r2SCAN+rVV10 and r2SCAN gives monoclinic InGa₂As₃ [Cc, no. 9] an elastic constant (C44) of 35.6 GPa, an elastic constant (C55) of 34.9 GPa, an elastic constant (C66) of 43.5 GPa, an elastic constant (C15) of 11.9 GPa, an elastic constant (C25) of -11.5 GPa and an elastic constant (C35) of 0.2 GPa. r2SCAN+U and HSE06 gives monoclinic VMoO₅ [Cm, no. 8] an elastic constant (C44) of 48.0 GPa, an elastic constant (C55) of 51.2 GPa, an elastic constant (C66) of 55.7 GPa, an elastic constant (C15) of -33.5 GPa, an elastic constant (C25) of 11.5 GPa and an elastic constant (C35) of -33.9 GPa. r2SCAN+rVV10 and r2SCAN gives SnP2Se3S3 [R3] an elastic constant (C15) of 2.5 GPa. DFT-r2SCAN gives trigonal KLiSO₄ an elastic constant (C11) of 50.3 GPa, an elastic constant (C12) of 38.6 GPa, an elastic constant (C13) of 24.4 GPa, an elastic constant (C33) of 84.6 GPa, an elastic constant (C44) of 23.4 GPa and an elastic constant (C15) of 5.9 GPa. r2SCAN+U and HSE06 predicts that MgFe2PdO6 [R3] has an elastic constant (C15) of 12.1 GPa. DFT-r2SCAN predicts that orthorhombic Zn₂GaO₂N [Cmc2₁, no. 36] has an elastic constant (C44) of 54.6 GPa, an elastic constant (C55) of 49.2 GPa and an elastic constant (C66) of 54.6 GPa. DFT-r2SCAN predicts that monoclinic Ca₄Hf₄O₁₁ [Pm, no. 6] has an elastic constant (C44) of 89.4 GPa, an elastic constant (C55) of 108 GPa, an elastic constant (C66) of 79.4 GPa, an elastic constant (C15) of 0.2 GPa, an elastic constant (C25) of 1.1 GPa and an elastic constant (C35) of -0.7 GPa. r2SCAN+U+rVV10 and HSE06 predicts that orthorhombic MnMoTeO₆ [P2₁2₁2, no. 18] has an elastic constant (C11) of 154 GPa, an elastic constant (C12) of 75.6 GPa, an elastic constant (C13) of 37.2 GPa, an elastic constant (C22) of 148 GPa, an elastic constant (C23) of 20.2 GPa and an elastic constant (C33) of 87.0 GPa. r2SCAN+rVV10 and r2SCAN predicts that Zr(H2PO4)(PO4)·2H2O [P21] has an elastic constant (C46) of 2.9 GPa. DFT-r2SCAN gives cubic Nb₃Sb₂Te₅ [I4̄3m, no. 217] an elastic constant (C11) of 178 GPa, an elastic constant (C12) of 58.9 GPa and an elastic constant (C44) of 78.3 GPa. DFT-r2SCAN predicts that LaYZn2As2O2 [P4mm] has an elastic constant (C11) of 183 GPa, an elastic constant (C12) of 36.2 GPa, an elastic constant (C13) of 43.7 GPa, an elastic constant (C33) of 109 GPa, an elastic constant (C44) of 17.0 GPa and an elastic constant (C66) of 44.7 GPa. r2SCAN+rVV10 and r2SCAN gives monoclinic C₁₂H₂₂CaO₁₄ [C2, no. 5] an elastic constant (C46) of 0.0 GPa. r2SCAN+rVV10 and r2SCAN gives HgCd3Se4 [Pmn21] an elastic constant (C11) of 72.4 GPa, an elastic constant (C12) of 47.5 GPa, an elastic constant (C13) of 40.2 GPa, an elastic constant (C22) of 72.5 GPa, an elastic constant (C23) of 40.3 GPa and an elastic constant (C33) of 83.5 GPa. r2SCAN+U and HSE06 gives monoclinic YTiO₃ [Cc, no. 9] an elastic constant (C11) of 218 GPa, an elastic constant (C12) of 86.4 GPa, an elastic constant (C13) of 127 GPa, an elastic constant (C22) of 192 GPa, an elastic constant (C23) of 118 GPa and an elastic constant (C33) of 285 GPa. r2SCAN and HSE06 predicts that Gd7LuO12 [I212121] has an elastic constant (C11) of 210 GPa, an elastic constant (C12) of 111 GPa, an elastic constant (C13) of 111 GPa, an elastic constant (C22) of 212 GPa, an elastic constant (C23) of 111 GPa and an elastic constant (C33) of 212 GPa. DFT-r2SCAN gives tetragonal HfZrGe₂O₈ [I4̄m2, no. 119] an elastic constant (C11) of 384 GPa, an elastic constant (C12) of 83.5 GPa, an elastic constant (C13) of 148 GPa, an elastic constant (C33) of 455 GPa, an elastic constant (C44) of 93.1 GPa and an elastic constant (C66) of 41.4 GPa. r2SCAN+U and HSE06 gives fresnoite-type Rb₂V₃O₈ an elastic constant (C11) of 117 GPa, an elastic constant (C12) of 57.7 GPa, an elastic constant (C13) of 22.1 GPa, an elastic constant (C33) of 32.5 GPa, an elastic constant (C44) of 13.7 GPa and an elastic constant (C66) of 39.1 GPa. r2SCAN+U and HSE06 gives NiCr2TiO6 [R3] an elastic constant (C11) of 367 GPa, an elastic constant (C12) of 162 GPa, an elastic constant (C13) of 153 GPa, an elastic constant (C33) of 328 GPa, an elastic constant (C44) of 117 GPa and an elastic constant (C14) of -3.3 GPa. r2SCAN+U and HSE06 predicts that Bi2CuMnO6 [C2] has an elastic constant (C11) of 188 GPa, an elastic constant (C12) of 68.8 GPa, an elastic constant (C13) of 85.6 GPa, an elastic constant (C22) of 209 GPa, an elastic constant (C23) of 90.6 GPa and an elastic constant (C33) of 242 GPa. DFT-r2SCAN predicts that rhombohedral BaMg₃(CO₃)₄ [R32, no. 155] has an elastic constant (C11) of 195 GPa, an elastic constant (C12) of 89.3 GPa, an elastic constant (C13) of 63.7 GPa, an elastic constant (C33) of 111 GPa, an elastic constant (C44) of 38.1 GPa and an elastic constant (C14) of 16.4 GPa. DFT-r2SCAN gives tetragonal CsSbClF₃ [I4̄2m, no. 121] an elastic constant (C11) of 32.2 GPa, an elastic constant (C12) of 5.3 GPa, an elastic constant (C13) of 11.1 GPa, an elastic constant (C33) of 21.6 GPa, an elastic constant (C44) of 7.3 GPa and an elastic constant (C66) of 6.3 GPa. DFT-r2SCAN gives monoclinic LaHfF₇ [P2₁, no. 4] an elastic constant (C11) of 80.3 GPa, an elastic constant (C12) of 48.8 GPa, an elastic constant (C13) of 26.2 GPa, an elastic constant (C22) of 51.1 GPa, an elastic constant (C23) of 16.1 GPa and an elastic constant (C33) of 113 GPa. DFT-r2SCAN predicts that chalcopyrite AgGaSe₂ [I4̄2d, no. 122] has an elastic constant (C11) of 76.8 GPa, an elastic constant (C12) of 50.5 GPa, an elastic constant (C13) of 50.2 GPa, an elastic constant (C33) of 66.8 GPa, an elastic constant (C44) of 20.5 GPa and an elastic constant (C66) of 27.1 GPa. Experimentally, it has a C11 of 80.1 GPa (inelastic neutron scattering), a C12 of 51.6 GPa (inelastic neutron scattering), a C13 of 52.6 GPa (inelastic neutron scattering), a C33 of 70.7 GPa (inelastic neutron scattering), a C44 of 21.2 GPa (inelastic neutron scattering) and a C66 of 24.7 GPa (inelastic neutron scattering). DFT-r2SCAN predicts that monoclinic Ga₂Se₂S [Cc, no. 9] has an elastic constant (C11) of 54.3 GPa, an elastic constant (C12) of 19.5 GPa, an elastic constant (C13) of 12.3 GPa, an elastic constant (C22) of 64.2 GPa, an elastic constant (C23) of 17.0 GPa and an elastic constant (C33) of 95.5 GPa.